AM05 gives cattierite (CoS2) a density of states within about 0.4 eV of the Fermi level of 0.748 states/eV per atom and a largest spin moment on one atom of 0.000 μB. Experiment gives it an ordered moment of 0.9 μB (pyrite, for Co, 2 K).

optB88-vdW gives Na4Mn4PAs3 (space group Pmm2, orthorhombic) (magnetic ordering: ferromagnetic) a density of states within about 0.4 eV of the Fermi level of 0.593 states/eV per atom, a spin polarisation near the Fermi level of -12.44 % and a largest spin moment on one atom of 1.670 μB.

DFT-PBEsol predicts that Sn3Hf3P5N3 (space group P-6, hexagonal) (lattice fixed to that of Sn3Ge3P5N3) has a density of states within about 0.4 eV of the Fermi level of 0.230 states/eV per atom.

rev-vdW-DF2 gives Al4B4N7Sb (space group Pmm2) a density of states within about 0.4 eV of the Fermi level of 0.065 states/eV per atom.

vdW-DF2 gives Hf2WMo3N6 (space group P3m1) a density of states within about 0.4 eV of the Fermi level of 0.412 states/eV per atom.

WC gives NbW2C3 (space group P63/mmc, hexagonal) (remark: doubtful) a density of states within about 0.4 eV of the Fermi level of 0.304 states/eV per atom.

DFT-PBE predicts that CrBiO4 (space group Cmcm, orthorhombic) has a density of states within about 0.4 eV of the Fermi level of 0.311 states/eV per atom, a spin polarisation near the Fermi level of 91.01 % and a largest spin moment on one atom of 1.221 μB.

DFT-r2SCAN gives NbTi3O8 (space group P2/m) (+4.5% shear strain between [010] and [001]) (remark: doubtful) a density of states within about 0.4 eV of the Fermi level of 0.330 states/eV per atom.

DFT-PBEsol predicts that HfZr2Ti3N6 (space group C2/m, monoclinic) (biaxially strained by -0.5% in the (001) plane) has a density of states within about 0.4 eV of the Fermi level of 0.411 states/eV per atom, an energy relative to the unstrained cell of 1.057 meV/atom and a mean in-plane stress, positive in tension of -2.979 GPa.

DFT-PBEsol gives NiFe (space group Pmmn, orthorhombic) a density of states within about 0.4 eV of the Fermi level of 1.032 states/eV per atom, a spin polarisation near the Fermi level of -35.58 % and a largest spin moment on one atom of 2.516 μB. When NiFe (alloy, Fm-3m) is measured, the ordered moment is 2.6 μB (for Fe, neutron diffuse scattering).

DFT-r2SCAN predicts that HfZrTi2Se8 (space group Pmm2, orthorhombic) (remark: doubtful: the average over energy may be far from the value at the Fermi level itself, and can even change the other way) has a density of states within about 0.4 eV of the Fermi level of 0.245 states/eV per atom.

DFT-PBEsol predicts that Nb5C6 (space group P63/mcm, hexagonal) (lattice fixed to that of Nb5N6) has a density of states within about 0.4 eV of the Fermi level of 0.394 states/eV per atom.

DFT-PBEsol predicts that NbSi6C7 (space group R3m, rhombohedral) has a density of states within about 0.4 eV of the Fermi level of 0.149 states/eV per atom.

DFT (LDA) gives Pb3C2Ge (space group P3m1, trigonal) (pressurized to 2 GPa) a density of states within about 0.4 eV of the Fermi level of 0.195 states/eV per atom.

RPBE gives TiTaAlC (space group P63mc, hexagonal) a density of states within about 0.4 eV of the Fermi level of 0.334 states/eV per atom.

DFT-r2SCAN predicts that In6GaP5As2 (space group I4mm, tetragonal) (biaxially strained by +2.4% in the (001) plane) (remark: doubtful: the average over energy may be far from the value at the Fermi level itself, and can even change the other way) has a density of states within about 0.4 eV of the Fermi level of 0.438 states/eV per atom.